First-principles data

When the (010) surface plane of Ti2ScN3 (Immm, orthorhombic) (8.6 Å thin film) is calculated with LDA, the calculated energy band gap is 0.00 eV.
When the (100) surface plane of Ni6SbTe2 (I4mm, tetragonal) (5.6 Å thin film) is calculated with HSE06, the calculated energy band gap is 0.00 eV.
We ran HISS on the (010) surface of Pb4SnSSe4 (C2/m) (8.5 Å film) and found that its calculated energy band gap is 1.58 eV.
We ran HSE06 on the (100) surface of BaMg5Pt2 (Immm) (10.8 Å film) and found that its calculated energy band gap is 0.00 eV.
We ran HSE06 on Sn4Co2Rh2SrBa (Imma, orthorhombic) and found that its calculated energy band gap is 0.00 eV.
We ran N12 on the (001) surface plane of CuNb2 (P4/nmm, tetragonal) (9.0 Å thin film) and found that its calculated energy band gap is 0.00 eV.
We ran HSE12 on the (101) surface plane of Zn5Pd4Hf (P4/mmm, tetragonal) (12.1 Å thin film) and found that its calculated energy band gap is 0.00 eV.
We ran HSE06 on Mg3Se2Te (Cc, monoclinic) and found that its calculated energy band gap is 3.20 eV.
When the (11-20) surface plane of IrLiCs2Br6 (P-3m1, trigonal) (11.2 Å thin film) is calculated with HISS, the calculated energy band gap is 3.63 eV.
When the (010) surface plane of SnCd2Pb2Se5 (R-3m, rhombohedral) (8.4 Å thin film) is calculated with HSEsol, the calculated energy band gap is 1.53 eV.
When V3C (Cmcm, orthorhombic) is calculated with HISS, the calculated energy band gap is 0.00 eV.
When the (110) surface plane of CaSr2BN3 (P4/mmm, tetragonal) (10.4 Å thin film) is calculated with HISS, the calculated energy band gap is 1.93 eV.
When the (10-10) surface plane of Pd3MnMg2 (P-3m1, trigonal) (3.8 Å thin film) is calculated with PBEsol+DMFT (remark: not the ground state), the calculated energy band gap is 0.00 eV.
When the (11-20) surface plane of KICl2 (P6_3/mmc, hexagonal) (7.5 Å thin film) is calculated with HSE06, the calculated energy band gap is 3.27 eV.
We ran PBEsol on the (101) surface plane of Co5BSi2 (I4/mcm, tetragonal) (9.6 Å thin film) and found that its calculated energy band gap is 0.00 eV.
We ran v2-sregTM on the (101) surface of rutile SnO2 (P42/mnm) (13.3 Å film) and found that its calculated energy band gap is 1.04 eV. Measurements on bulk SnO2 (rutile, P42/mnm) find a band gap of 3.7 eV (0 K).
When the (100) surface plane of RhGeTe (Pbca, orthorhombic) (9.5 Å thin film) is calculated with HSE06, the calculated energy band gap is 0.44 eV.
When TaZrTiSe6 (R3, rhombohedral) is calculated with vdW-DF-cx, the calculated energy band gap is 0.00 eV.
We ran HSE06 on the (100) surface plane of GaCd2AgS4 (I-42m, tetragonal) (5.7 Å thin film) and found that its calculated energy band gap is 2.48 eV. In experiments on bulk GaCd2AgS4 (Pmn21), the band gap is 2.28 eV (single crystal, 297 K, optical absorption edge).
When the (100) surface plane of Sn2La2Sr (P4/mbm, tetragonal) (9.0 Å thin film) is calculated with r²SCAN, the calculated energy band gap is 0.00 eV.
When HgB2C8N8 (P-3m1) is calculated with mTASK, the calculated energy band gap is 5.76 eV.
We ran PBEsol on a (110) thin film of LaSb (approximately 15 Å thick, with Y on the outermost La sites) and found that its calculated energy band gap is 0.00 eV.
When Bi2Cs2O5 (P1, triclinic) is calculated with GW (G0W0@r2SCAN), the calculated energy band gap is 2.87 eV.
We ran r2SCAN+rVV10 on GeI2 (P-3m1, trigonal) and found that its calculated energy band gap is 2.19 eV.
We ran r²SCAN on Au6GeBi2 (P-3m1, trigonal) and found that its calculated energy band gap is 0.00 eV.
We ran r²SCAN on Al4InPAs4 (Cm, monoclinic) and found that its calculated energy band gap is 1.69 eV.
When Al3Ni2Pd (P4/mmm, tetragonal) is calculated with HISS, the calculated energy band gap is 0.00 eV.
We ran r2SCAN+SOC on the (10-11) surface plane of CrTa12 (R-3m, rhombohedral) (9.2 Å thin film) and found that its calculated energy band gap is 0.00 eV.
We ran HSE06+D3(BJ) on Ta4Se7S (Cm) and found that its calculated energy band gap is 0.00 eV.
When SrGeF6 (R-3m) is calculated with HSE06, the calculated energy band gap is 8.28 eV.
When a (11-20) film of LiCeCu2P2 (about 8 Å thick, with La for the outermost Ce) is calculated with r²SCAN (remark: doubtful: so small a gap may close between the k-points), the calculated energy band gap is 0.06 eV.
When ZnNi2Sc2 (Immm, orthorhombic) is calculated with HSE06, the calculated energy band gap is 0.00 eV.